First-principles data

Cs-Ag-Cd compound Cs2AgCd (R3m, rhombohedral) by r²SCAN => total magnetic moment per atom 0.00 Bohr magnetons per atom
KTiIO6 (P312, trigonal) by HSE06 => total magnetic moment per atom 0.00 Bohr magnetons per atom
Hg2CdTe2S (Cmc2_1, orthorhombic) by r2SCAN+rVV10 => total magnetic moment per atom 0.00 Bohr magnetons per atom
cubic perovskite SrFeO3 (Pm-3m) by r²SCAN => total magnetic moment per atom 0.79 Bohr magnetons per atom [measured: saturation moment per atom = 0.7 μB (in a saturating field, 4 K, pulsed-field magnetization along [111])]
Mg-Pd-Ga compound Mg5Pd2Ga5 (C2/m, monoclinic) by r²SCAN => total magnetic moment per atom 0.00 Bohr magnetons per atom
dihafnium nitride (Hf2N) (Pnnm, orthorhombic) by r²SCAN => total magnetic moment per atom 0.00 Bohr magnetons per atom
Hf7Rh3 (P4/mmm) by r²SCAN => total magnetic moment per atom 0.00 Bohr magnetons per atom
MnIn2F6 (manganese indium fluoride) (Pnma, orthorhombic) by r2SCAN+U => total magnetic moment per atom 0.00 Bohr magnetons per atom